First-principles data

ZrSeTe, nanosheet, uniaxial ΔL/L<sub>0</sub> = -1% along the in-plane direction orthogonal to a shortest lattice vector | DFT-LDA | density of states within about 0.2 eV of the Fermi energy 0.300 states/eV per atom | elastic strain energy 0.443 meV per atom | uniaxial stress (tension positive) -0.377 N/m
CoFe in Cmmm, +1.5% uniaxial strain along [001] | rSCAN | density of states within about 0.2 eV of the Fermi energy 0.514 states/eV per atom | mean carrier speed at the Fermi energy 5.544 10⁵ m/s | spin polarization near E<sub>F</sub> -48.55 % | largest local magnetic moment (spin contribution) 2.781 μ_B [experiment: unstrained CoFe (Pm-3m): ordered moment = 2.9 μB (for Fe, ordered alloy, neutron diffraction and magnetometer)]
diamond-cubic Sn | revPBE (remark: doubtful) | density of states within about 0.2 eV of the Fermi energy 0.084 states/eV per atom
HfZrC<sub>2</sub> in R-3m, rhombohedral, (11-20) in-plane biaxial strain of +2.4% | rVV10 | density of states within about 0.2 eV of the Fermi energy 0.148 states/eV per atom
MoPtSe<sub>4</sub> in P-6m2, hexagonal | rVV10 | density of states within about 0.2 eV of the Fermi energy 0.569 states/eV per atom
WSe<sub>3</sub> in Pm-3m, cubic | GFN1-xTB (tight binding) | density of states within about 0.2 eV of the Fermi energy 0.635 states/eV per atom | mean carrier speed at the Fermi energy 2.987 10⁵ m/s
GePb<sub>2</sub>C<sub>2</sub> in R3m, rhombohedral, at 3 gigapascals | DFT (PBE) | density of states within about 0.2 eV of the Fermi energy 0.332 states/eV per atom
GeIn<sub>2</sub>S<sub>2</sub>Te<sub>2</sub> in R3m, rhombohedral | DFT-LDA | density of states within about 0.2 eV of the Fermi energy 0.450 states/eV per atom
HfTaC<sub>2</sub> in P4/mmm, tetragonal | DFT (PBEsol) | density of states within about 0.2 eV of the Fermi energy 0.268 states/eV per atom | mean carrier speed at the Fermi energy 7.915 10⁵ m/s | G<sub>H</sub> 222.7 GPa | Hill-averaged Young's modulus 535.9 GPa | elastic stiffness c11 578.6 GPa | elastic stiffness c12 200.9 GPa [experiment: HfTaC2 (alloy, Fm-3m): Young's modulus = 523.8 GPa]
Pd<sub>5</sub>TlAs in P4/mmm, tetragonal, uniaxial [100] strain of +1% | r2SCAN meta-GGA | density of states within about 0.2 eV of the Fermi energy 0.157 states/eV per atom | elastic strain energy 0.485 meV per atom | applied uniaxial stress (σ > 0 for tension) 0.963 GPa
TiTaCo<sub>2</sub> in P4/mmm, tetragonal | revPBE | density of states within about 0.2 eV of the Fermi energy 0.855 states/eV per atom | mean carrier speed at the Fermi energy 2.706 10⁵ m/s
LiHg in P-6m2 | r2SCAN meta-GGA | density of states within about 0.2 eV of the Fermi energy 0.415 states/eV per atom | mean carrier speed at the Fermi energy 9.606 10⁵ m/s
CsCl-type ZrRu, (001) in-plane biaxial strain of -2.4% | r2SCAN meta-GGA | density of states within about 0.2 eV of the Fermi energy 0.295 states/eV per atom | mean carrier speed at the Fermi energy 7.111 10⁵ m/s | elastic strain energy 25.40 meV per atom | mean in-plane stress (negative in compression) -10.02 GPa
WZrSSe<sub>3</sub> in P3m1, trigonal | WC (remark: doubtful) | density of states within about 0.2 eV of the Fermi energy 0.211 states/eV per atom
Ta2GaC MAX phase in P63/mmc, +0.5% uniaxial strain along [0001] | DFT (PBE) | density of states within about 0.2 eV of the Fermi energy 0.392 states/eV per atom | elastic strain energy 0.165 meV per atom | applied uniaxial stress (σ > 0 for tension) 1.001 GPa
La2ScTiO6 in P4/mmm, on the lattice of La2ScAlO6 | r2SCAN meta-GGA | density of states within about 0.2 eV of the Fermi energy 0.371 states/eV per atom
PtHg<sub>2</sub> in P4/mmm, tetragonal, uniaxial [110] strain of +3% | vdW-DF2 | density of states within about 0.2 eV of the Fermi energy 0.306 states/eV per atom | elastic strain energy 2.230 meV per atom | applied uniaxial stress (σ > 0 for tension) 0.950 GPa
AlSbP2Br2 in P2/m, at 4 GPa | LAK | density of states within about 0.2 eV of the Fermi energy 0.192 states/eV per atom
rocksalt ScBi in Fm-3m, cubic | RPBE | density of states within about 0.2 eV of the Fermi energy 0.200 states/eV per atom | mean carrier speed at the Fermi energy 5.851 10⁵ m/s | G<sub>H</sub> 28.28 GPa | Hill-averaged Young's modulus 72.12 GPa | elastic stiffness c11 117.6 GPa | elastic stiffness c12 21.44 GPa
NiPtAsI in P3m1, trigonal, at 4 gigapascals | DFT (PBE) | density of states within about 0.2 eV of the Fermi energy 0.574 states/eV per atom | mean carrier speed at the Fermi energy 3.686 10⁵ m/s
NbWS<sub>4</sub> in Cm, monoclinic | WC | density of states within about 0.2 eV of the Fermi energy 0.462 states/eV per atom
ZrSnSe<sub>4</sub> in C2/m, monoclinic, uniaxial [001] strain of -1% | DFT-LDA (remark: doubtful) | density of states within about 0.2 eV of the Fermi energy 0.271 states/eV per atom
LaMnSi2 in Cmcm, -3% biaxial strain in the (100) plane | DFT (PBEsol) | density of states within about 0.2 eV of the Fermi energy 0.477 states/eV per atom | spin polarization near E<sub>F</sub> -25.31 % | largest local magnetic moment (spin contribution) 1.751 μ_B | mean in-plane stress (negative in compression) -6.463 GPa [experiment: unstrained LaMnSi2 (Cmcm): ordered moment = 2.07 μB (for Mn, 2 K, neutron powder diffraction)]
CSi<sub>7</sub> in Cm, monoclinic, (001) biaxial strain, ε<sub>∥</sub> = +1.5%, ε<sub>⊥</sub> = 0 | DFT (PBEsol) | density of states within about 0.2 eV of the Fermi energy 0.068 states/eV per atom | elastic strain energy 6.035 meV per atom | mean in-plane stress (negative in compression) 3.635 GPa
Co3PtSi4 in R3, +2.4% shear strain between [0001] and [1-100] | r2SCAN meta-GGA | density of states within about 0.2 eV of the Fermi energy 0.415 states/eV per atom
InVO<sub>2</sub>S<sub>2</sub> in Cmmm, orthorhombic | DFT (PBE) | density of states within about 0.2 eV of the Fermi energy 0.316 states/eV per atom
CuZr in Pm-3m | LDA (VWN) | density of states within about 0.2 eV of the Fermi energy 1.396 states/eV per atom | mean carrier speed at the Fermi energy 2.966 10⁵ m/s | largest local magnetic moment (spin contribution) 0.000 μ_B
Cu | r2SCAN meta-GGA | density of states within about 0.2 eV of the Fermi energy 0.283 states/eV per atom | mean carrier speed at the Fermi energy 11.53 10⁵ m/s | G<sub>H</sub> 56.77 GPa | Hill-averaged Young's modulus 152.4 GPa | elastic stiffness c11 198.8 GPa | elastic stiffness c12 141.7 GPa [experiment: shear modulus = 45.5 GPa (polycrystal, 293 K), Young's modulus = 117 GPa (bulk material), C11 = 168.3 GPa (single crystal, 298 K), C12 = 121 GPa (fcc, single crystal, 298 K)]
Fe5W3 in Im-3m, on the lattice of Mo5W3 | DFT (PBE) | density of states within about 0.2 eV of the Fermi energy 0.912 states/eV per atom | spin polarization near E<sub>F</sub> 28.88 % | largest local magnetic moment (spin contribution) 2.914 μ_B
Sn<sub>5</sub>Ge<sub>3</sub> in Cm, monoclinic, [010] axis strained by +3%, remaining dimensions unchanged | r2SCAN meta-GGA | density of states within about 0.2 eV of the Fermi energy 0.058 states/eV per atom | elastic strain energy 7.247 meV per atom | applied uniaxial stress (σ > 0 for tension) 2.616 GPa
VTiSi<sub>2</sub> in Pmmm, orthorhombic | AM05 | density of states within about 0.2 eV of the Fermi energy 0.670 states/eV per atom | mean carrier speed at the Fermi energy 3.939 10⁵ m/s
CoNi<sub>3</sub>GeSi<sub>3</sub> in Pm, monoclinic, at 1.5 gigapascals | r2SCAN+rVV10 | density of states within about 0.2 eV of the Fermi energy 0.255 states/eV per atom